compound; space group; theory; remark; result; observed
Pt2CoVSi4; Pm; PET-OMat-S (machine-learned potential); -; "G_Hill 64.78 GPa; Hill-averaged Young's modulus 171.9 GPa; isotropic Poisson ratio (VRH) 0.327; isotropic aggregate V_P 5.306 km s⁻¹; S-wave velocity of the polycrystalline material 2.688 km s⁻¹; Debye temperature from elastic constants 370.6 K"; -
tetragonal TiCo3; I4/mmm, No. 139; PBEsol; -; net magnetic moment μ 0.8 μ_B/atom; -
YTaO4; P21; LDA; doubtful: it includes the strain energy of another functional's geometry; formation energy per atom -3.6 eV per atom; YTaO4 (M' monoclinic, P2/c): formation enthalpy = -2067 kJ/mol (powder, 298 K, oxide melt solution calorimetry with literature oxide enthalpies)
hexagonal nickel selenide (NiSe); P6_3mc, No. 186; LDA; -; "DOS within ~0.2 eV of E_F 1.095 states/eV per atom; average Fermi velocity 3.733 10⁵ m/s"; -